[r2SCAN meta-GGA] Hf3WAl2C2 (P3m1), neutral Hf vacancy (site 2 of 3), 32-atom cell, from the pure elements: E_form = 5.83 eV
[SevenNet-0 (machine-learned potential)] CoCu (P6_3/mmc, no. 194) (remark: without LO-TO splitting): highest Γ-point phonon frequency = 248 cm^-1
[DFT-LDA] InCr2FeO4Cl4, sheet (remark: not the ground state; doubtful: it includes the strain energy of another functional's geometry): alloy formation energy referenced to the corresponding InCr3O4Cl4 and InFe3O4Cl4 sheets = 6.751 meV per atom
[DFT (PBEsol)] (010)-oriented tin(II) sulfide surface (Pnma, no. 62), d_slab = 8.0 Å: ionization energy = 5.14 eV; vs experiment: SnS (Pnma): ionisation energy 4.71 eV (single crystal, 300 K, XPS)
[DFT-LDA] NiSi3P4 (I-42m, no. 121), point defect Al_Si (site 1 of 2), substituted fraction x = 1/12: a-axis lattice constant = 5.149 angstrom, lattice parameter c = 10.37 angstrom, mean dopant–neighbour distance over the 4 closest atoms = 2.332 angstrom, ΔV/V (per-atom volumes) = 0.891 %
[DFT (PBEsol)] (100)-oriented lithium orthoantimonate surface (I4/mmm, no. 139), d_slab = 10.4 Å: avg. NN distance rNN = 1.980 angstrom, distance between the top and bottom atomic planes of the slab = 8.907 angstrom, minimum interatomic distance = 1.881 angstrom
[DFT (PBE)] (11-20)-oriented Ta2CSe surface (P-6m2, no. 187), d_slab = 7.9 Å: electronic density of states near the Fermi level (within about 0.2 eV) = 0.455 states/eV per atom
[DFT (PBEsol)] W2MoSi6 (C2/m), (100) surface, 7.8 Å film: γ_surf = 2.71 J/m²
[DFT (PBE)] NbW2MoSe8 (Pmm2, no. 25), point defect S_Se (next to 2 Mo and 1 W), substituted fraction x = 1/16 (remark: doubtful: it includes the strain energy of another functional's geometry): substitution energy E_sub = -0.32 eV
[PET-OMat-S+D3(BJ) (machine-learned potential)] ordered BiBr0.5I2.5 (Cm, no. 8), sheet, 4-layer-thick film: cleaving energy = 0.19 J/m²
[r2SCAN+rVV10] brucite-type H2NiO2: harmonic mean of the directional hole effective masses = 1.261 mₑ, largest on-site spin moment = 1.686 μB; vs experiment: ordered moment 2 μB (beta, brucite type, powder, for Ni, neutron diffraction)
[DFT (PBEsol)] CsOs2O6 (I4_1/amd, no. 141), point defect H_O, substituted fraction x = 1/24: electronic density of states near the Fermi level (within about 0.4 eV) = 0.542 states/eV per atom
[PET-OMAD-S (machine-learned potential)] InGaAlAs3 (Imm2), (010) surface, 8.2 Å film: γ_surf = 0.62 J/m²
[MACE-MPA-0 (machine-learned potential)] ordered BaZr0.5Hf0.5O3 (P4/mmm, no. 123): average volume per atom = 15.1 Å3/atom
[DFT (PBE)] (001)-oriented WCr2Si6 surface (C222, no. 21), d_slab = 12.8 Å (remark: doubtful: it includes the strain energy of another functional's geometry): γ_surf = 1.86 J/m²
[DFT (PBEsol)] (111)-oriented L12 NbRu3 surface, d_slab = 9.0 Å: workfunction = 4.77 eV
[DFT-LDA] SiO2 (Pna21), (010) surface, 10.7 Å film: calculated lowest direct bandgap = 4.353 eV; vs experiment: bulk SiO2 (P42/mnm): optical gap 8.75 eV (single crystal, 290 K, optical absorption threshold)
[CHGNet 0.3.0 (machine-learned potential)] ScLaBiFeO6 (R3) (remark: not the ground state): bulk elastic modulus = 99 GPa
[PW91] W2Mo (P-3m1, no. 164): electronic density of states near the Fermi level (within about 0.2 eV) = 0.502 states/eV per atom, ⟨vF⟩ = 7.971 10⁵ m/s
[rev-vdW-DF2] Co2NiCl5Br (Cm, no. 8): largest on-site spin moment = 2.464 μB, alloy formation enthalpy from the Cm parent compounds Ni3Cl5Br and Co3Cl5Br = 1.796 meV per atom
[r2SCAN meta-GGA] SiC (Pm): a-axis lattice constant = 5.483 angstrom, b-axis lattice constant = 3.075 angstrom, lattice parameter c = 7.749 angstrom
[PET-OMat-S (machine-learned potential)] PtPdSi2 (P2_1/m, no. 11): bulk elastic modulus = 157 GPa
[r2SCAN meta-GGA] Zr2CSn MAX phase (P6_3/mmc, no. 194), point defect Sc_Zr, with 6.25% scandium: a-axis lattice constant = 3.381 angstrom, lattice parameter c = 14.63 angstrom, mean dopant–neighbour distance over the 3 closest atoms = 2.325 angstrom, ΔV/V (per-atom volumes) = 0.071 %
[HSE06@PBE] ordered In0.5Al0.5As0.5Sb0.25P0.25 (Pm, no. 6): calculated band-gap energy = 0.91 eV